DFT results

[r2SCAN] CrBaNaF6 in P-31c: largest spin moment on one atom = 2.870 μB
[PBEsol+U] VTiO4 in Cmmm, (100) plane strained biaxially by +1.5%: largest spin moment on one atom = 1.004 μB
[HSE06@PBE] CsO (caesium peroxide) in Immm, biaxially strained by +2% in the (100) plane, cell otherwise fixed: calculated smallest direct gap = 3.439 eV
[r2SCAN] Sn (elemental tin) in Fm-3m: density of states within about 0.2 eV of the Fermi level = 0.504 states/eV per atom, mean Fermi velocity = 15.85 10⁵ m/s, energy relative to the diamond structure = 241.8 meV/atom
[r2SCAN] CoPt5GeSi5 in Pm: density of states within about 0.4 eV of the Fermi level = 0.146 states/eV per atom
[rev-vdW-DF2] ordered Cd0.25Zn0.75Te in P-43m: volume = 31.2 Å³ per atom
[PBE+D3(BJ)] RbBiS2 in R-3m: mean electron mass = 0.24 electron masses
[RPBE] linnaeite (cobalt(II,III) sulfide), +1.6% [001] uniaxial strain: density of states within about 0.4 eV of the Fermi level = 0.740 states/eV per atom, energy relative to the unstrained cell = 1.468 meV/atom, uniaxial stress, positive in tension = 2.006 GPa
[PBEsol+U] VS2 (vanadium(IV) sulfide), two-dimensional structure: calculated band gap = 0.65 eV
[rSCAN] fluorite-type SiO2 in Fm-3m: energy relative to the P1 structure = 1286 meV/atom
[PBE] Ti2CaBaO6 in P4/mmm, (110) plane strained biaxially by +4.5%: calculated band gap = 1.44 eV
[GW (G0W0 from PBE)] NaCl in F-43m: calculated band gap = 7.98 eV [measured: NaCl (NaCl structure, Fm-3m): band gap 8.5 eV (approximate value)]
[PET-MAD-S 1.6+D3(BJ) (machine-learned potential)] AlSc2InN4 in P-4m2, biaxially strained by +1.5% in the (001) plane, cell otherwise fixed: energy relative to the unstrained cell = 6.137 meV/atom, mean in-plane stress, positive in tension = 4.692 GPa
[SevenNet-0 (machine-learned potential)] Co2P (dicobalt phosphide) in Pnma: volume = 10.6 Å³ per atom [measured: volume 10.92 Å³/atom (diffraction)]
[LDA] Al3GaAsSb3 in Cm, biaxially strained by +2% in the (100) plane, cell otherwise fixed: energy relative to the unstrained cell = 9.469 meV/atom, mean in-plane stress, positive in tension = 2.667 GPa
[PBE] NbHf3O8 in Amm2, (001) plane strained biaxially by +2.25% (remark: doubtful): density of states within about 0.4 eV of the Fermi level = 0.298 states/eV per atom